1. InBNAs (P3m1): PBEsol lowest optical phonon at the zone centre (negative if imaginary) 91.43 cm⁻¹
2. Pb2CdSeTe2 (I4mm), +1% biaxial strain in the (001) plane: PW91 calculated band gap 0.00 eV
3. BaCaTi2O6 (Amm2, orthorhombic), (001)-plane biaxial strain: -1.5%, cell clamped out of plane: rigid-ion Morse (force field) (remark: doubtful) energy relative to the unstrained cell 7.248 meV/atom, mean in-plane stress, positive in tension -6.635 GPa
4. RuBaO$_{3}$ (Imma), in the unit cell of SrRuO$_{3}$: LDA net moment 0.21 μB/atom; vs lab value: unstrained RuBaO3 (3C cubic perovskite, Pm-3m): saturation moment per atom 0.16 μB
5. Zn$_{2}$RbBO$_{3}$Cl$_{2}$ (R32): PBE energy of formation -1.86 eV/atom
6. Ni$_{2}$FeB$_{3}$ (C2/m): PBE net moment 0.12 μB/atom
7. HfSi$_{4}$C$_{3}$Ge$_{2}$ (I$\bar{4}$m2), -3% strain along [001], no Poisson relaxation: LDA density of states within about 0.2 eV of the Fermi level 0.286 states/eV per atom
8. HfZrP$_{2}$Cl$_{2}$, isolated sheet: r2SCAN (remark: doubtful) ionization energy 7.02 eV
9. Pt: EAM (force field) volume 15.7 Å³/atom; vs lab value: volume 15.09 Å³/atom (diffraction)
10. Cs$_{3}$PBr$_{6}$ (Fm$\bar{3}$m): SevenNet-0 (machine-learned potential) lowest optical phonon at the zone centre (negative if imaginary) -29.11 cm⁻¹
11. α-GaPO$_{4}$, (0001) in-plane biaxial strain of +1.5%: PBEsol (remark: doubtful: the differences between the cells may be largely numerical noise or rounding) mean electron mass 0.55 m_e
12. Lu$_{4}$C$_{2}$TeSe (R3m): PBEsol volume 24.4 Å³/atom